Pb3O4 (P42/mbc); revTPSS; average volume per atom: 18.9 Å3/atom [experimental value: volume 18.20 Å³/atom (293 K, diffraction)]
β-lithium metagallate; DFT (PBE); average volume per atom: 11.2 Å3/atom [experimental value: volume 10.75 Å³/atom (diffraction)]
β-silver monoiodide (P6_3mc, no. 186); DFT-LDA; average volume per atom: 32.0 Å3/atom [experimental value: volume 34.03 Å³/atom (diffraction)]
tetragonal lead(II) titanate (P4mm, no. 99); SCAN; average volume per atom: 13.1 Å3/atom [experimental value: volume 12.67 Å³/atom (158 K, diffraction)]
Rh (Fm-3m); r²SCAN+rVV10; average volume per atom: 13.6 Å3/atom [experimental value: volume 13.75 Å³/atom (diffraction)]
monoclinic Al4W (Cm, no. 8); r²SCAN+D3; average volume per atom: 15.6 Å3/atom
Cu3Au-type Au3Pd; MACE-MPA-0 (a learned potential that was trained on PBE), at its own relaxed structure and not DFT's; average volume per atom: 17.3 Å3/atom
phenacite-type trigermanium tetranitride; BLYP; average volume per atom: 13.1 Å3/atom
rhombohedral SbI3 (R-3); SCAN; average volume per atom: 43.4 Å3/atom [experimental value: volume 42.20 Å³/atom (diffraction)]
triclinic Ba6Al4B14O33 (P-1, no. 2); r²SCAN+rVV10; average volume per atom: 12.4 Å3/atom [experimental value: volume 12.44 Å³/atom (290 K, diffraction)]
cubic cerium(III) nitride (CeN) (Fm-3m, no. 225); r²SCAN+rVV10; average volume per atom: 16.2 Å3/atom [experimental value: volume 15.73 Å³/atom (diffraction)]
stannite-type copper cobalt tin sulphide; DFT (PBE); average volume per atom: 19.7 Å3/atom [experimental value: volume 19.63 Å³/atom (diffraction)]
Cr3Si (Pm-3n); OFR2; average volume per atom: 11.2 Å3/atom [experimental value: volume 11.81 Å³/atom (diffraction)]
monoclinic calcium gadolinium oxoborate (Ca4GdO(BO3)3) (Cm, no. 8); r2SCAN meta-GGA; average volume per atom: 12.5 Å3/atom [experimental value: volume 12.49 Å³/atom (diffraction)]
NASICON-type RbTi2P3O12; PBEsol, at 300 K with vibrations, on the crystal relaxed again in that; average volume per atom: 13.3 Å3/atom [experimental value: volume 12.97 Å³/atom (295 K, diffraction)]
CuSO4 (Pnma); LAK; average volume per atom: 11.5 Å3/atom [experimental value: volume 11.36 Å³/atom (diffraction)]
fcc nickel; HSE06+D3; average volume per atom: 10.3 Å3/atom [experimental value: volume 10.94 Å³/atom (diffraction)]
rhombohedral elemental sulfur; rVV10; average volume per atom: 23.3 Å3/atom [experimental value: volume 24.10 Å³/atom (diffraction)]
W10O29 (P2/m); MS2; average volume per atom: 13.8 Å3/atom [experimental value: volume 13.67 Å³/atom (diffraction)]
orthorhombic bismuth selenide iodide (BiSeI) (Pnma, no. 62); PBE+D3; average volume per atom: 31.9 Å3/atom [experimental value: volume 32.34 Å³/atom (293 K, diffraction)]
cubic elemental lithium (Li) (Im-3m, no. 229); AM05; average volume per atom: 20.6 Å3/atom [experimental value: volume 21.61 Å³/atom (293 K, diffraction)]
AlB2-type TiB2 (P6/mmm); PET-MAD (a learned potential that was trained on r²SCAN), at its own relaxed structure and not DFT's; average volume per atom: 8.5 Å3/atom [experimental value: volume 8.55 Å³/atom (diffraction)]
FeB-type YPt (Pnma); DFT (PBEsol); average volume per atom: 21.4 Å3/atom
hexagonal SnIrZr (P-62c, no. 190); vdW-DF3-opt2; average volume per atom: 19.1 Å3/atom [experimental value: SnIrZr (P-62m): volume 18.88 Å³/atom (diffraction)]
orthorhombic barium magnesium tetrafluoride (BaMgF4) (Cmc2_1, no. 36); r²SCAN+D4; average volume per atom: 14.4 Å3/atom [experimental value: volume 14.53 Å³/atom (250 K, diffraction)]
hexagonal Bi5Ti3Cs (P6/mmm, no. 191); HSE06+D3; average volume per atom: 27.7 Å3/atom
tetragonal Au2Y (I4/mmm, no. 139); B3LYP; average volume per atom: 22.0 Å3/atom
Bi2Ge3O9 (P63/m); r2SCAN meta-GGA; average volume per atom: 15.1 Å3/atom [experimental value: volume 14.86 Å³/atom (diffraction)]
Heusler GaVCo2; r²SCAN+D3; average volume per atom: 11.5 Å3/atom [experimental value: volume 12.08 Å³/atom (diffraction)]
trigonal Zn2EuP2 (P-3m1, no. 164); revPBE; average volume per atom: 20.4 Å3/atom
orthorhombic KYTe2O6 (Pnma, no. 62); r2SCAN meta-GGA; average volume per atom: 17.6 Å3/atom [experimental value: volume 17.39 Å³/atom (298 K, diffraction)]
β-yttrium(III) fluoride; vdW-DF3-opt2; average volume per atom: 12.0 Å3/atom [experimental value: volume 11.96 Å³/atom (diffraction)]